Computed values

LDA predicts that Sn2Pt3Se10 [P-3m1, trigonal] (remark: doubtful: it includes the strain energy of another functional's geometry) has a formation energy of -0.38 eV/atom.
PBEsol predicts that HfTlAlP2 [P-4m2, tetragonal] has a mass per unit volume of 6.375 g/cm^3, a ⟨d_NN⟩ of 2.627 angstrom, an a-axis lattice constant of 4.042 angstrom, a cell length c of 7.522 angstrom and an average P-site bond length (4 nearest neighbors) of 2.530 angstrom.
GW (G₀W₀@PBE) gives FeB2 [Pnma] (+2% biaxial strain in the (010) plane, other dimensions held) a theoretical E_g^dir of 0.668 eV.
PBEsol gives KNi2Se2 [I4/mmm, tetragonal] (ε_biax = -2% in the (001) plane) an atomic volume of 19.0 Å³/atom. When unstrained KNi2Se2 (I4/mmm) is measured, the volume is 20.49 Å³/atom (300 K, diffraction).
PBE predicts that Hf3P2Se2S [Amm2] has an atomic volume of 20.4 Å³/atom.
PET-OMat-S (machine-learned potential) gives CoPt [P63/mmc, hexagonal] an elastic stiffness constant C44 of 77.62 GPa, a polycrystalline Poisson's ratio ν (Hill average) of 0.294, a polycrystalline P-wave velocity of 4.598 km s⁻¹, a transverse elastic wave velocity in the polycrystal of 2.482 km s⁻¹ and a Debye temperature from elastic constants of 345.7 K.
PBEsol predicts that ordered PbHf0.5Ti0.5O3 [P4/mmm, tetragonal] has a theoretical E_gap of 1.65 eV.
PET-MAD-S 1.6 (machine-learned potential) predicts that sodium bismuth sulfide [Fdd2, orthorhombic] has a formation energy of -0.89 eV/atom.
PBEsol gives Mg3SnZn2O6 [Cm] a conduction-band effective mass of 0.44 m0.
PBE gives rhombohedral potassium niobate (uniaxial ε_[11-20] = -2.4%, ε_⊥ = 0) a ⟨d_NN⟩ of 2.068 angstrom, a minimum first-shell distance around O of 1.881 angstrom and a first-shell O bond distance (max.) of 1.907 angstrom.
SevenNet-l3i5 (machine-learned potential) gives Pb3F5Br [Cmc21, orthorhombic] (at a pressure of 4.5 GPa) an atomic volume of 17.8 Å³/atom.
LDA gives zinc-blende AlP [F-43m] an incompressibility of 89 GPa. Experimentally, it has a bulk modulus of 95 GPa.
HSE06@PBE gives t-zirconia a theoretical E_g^dir of 6.144 eV. In the lab, ZrO2 (tetragonal, P42/nmc) shows a smallest direct gap of 5.87 eV (film, nanostructure, 5 nm layers in Al2O3 nanolaminate, Al2O3 absorption subtracted, optical transmission and reflection).
r2SCAN gives TlFePO4 [C2/c] a largest atomic spin magnetic moment of 3.650 μ_B.
LDA gives NiCu4Al7 [Pmmm, orthorhombic] (remark: doubtful: it includes the strain energy of another functional's geometry) a formation energy of -0.15 eV/atom.
GW (G₀W₀@PBE) gives In2GaP3 [Imm2, orthorhombic] a theoretical E_g^dir of 1.460 eV.
PBE gives ordered Cd0.5Zn0.5S [Ima2, orthorhombic] (ε_biax = -4.5% in the (100) plane) a conduction-band effective mass of 0.15 m0.
PBE+D3(BJ) gives ordered In0.5Ga0.5Te [P-3m1, trigonal] a formation energy of -0.26 eV/atom.
PET-OMat-S (machine-learned potential) gives ordered Sn0.5Ge0.5 [F-43m, cubic] (at a pressure of 3 GPa) an atomic volume of 28.3 Å³/atom.
PET-OMat-S (machine-learned potential) gives CuMnSeTe [R3m, rhombohedral] (remark: not the ground state; without LO-TO splitting) a top zone-centre optical mode of 204 cm^-1.
PBEsol predicts that Mg4CdZnO6 [P-3m1] has a formation energy of -2.27 eV/atom.
PBE gives B2NP [P3m1, trigonal] a formation energy of -0.25 eV/atom.
rSCAN predicts that AuAg3 [Cmmm, orthorhombic] (uniaxial strain ε = -1.5% along [001]) has a N(E) within ~0.2 eV of E_F of 0.249 states/eV per atom.
SevenNet-0+D3(BJ) (machine-learned potential) gives beta-Ga2O3 [C2/m] (+3% uniaxial strain along [010], other dimensions held) a strain energy per atom of 8.428 meV atom⁻¹ and a uniaxial tensile stress (negative in compression) of 8.124 GPa.